First-principles data

Crystal	Symmetry	Method	Cell volume per atom [Å³ per atom]	experimental value
K3OBr	Pm-3m	vdW-DF-cx	27.9	-
Al8Cu4Y	I4/mmm, #139	r²SCAN	15.0	-
Hg2As3Br	C2/c	HSE	26.3	-
MnTi2B2	P4/mbm, #127	r²SCAN	10.3	-
SnNaI3	R3c, #161	r2SCAN+rVV10	39.0	-
CdZn2PBr3	Pm	r2SCAN+rVV10	27.0	-
lanthanum oxybromide	P4/nmm, #129	GGA-PBEsol	20.7	volume = 21.31 Å³/atom (diffraction)
Th3Pa2SiBi3	P63/mcm	r2SCAN+rVV10	27.9	-
hexagonal cesium tetrafluoroaluminate	-	HSE	16.5	volume = 16.12 Å³/atom (diffraction)
In2RaSb2	P-6m2, #187	r2SCAN+rVV10	36.4	-
Ba2SbCl	R-3m, #166	r2SCAN+rVV10	38.9	-
ZnAg2SiO4	C222, #21	r²SCAN	14.0	ZnAg2SiO4 (Pc): volume = 12.98 Å³/atom (diffraction)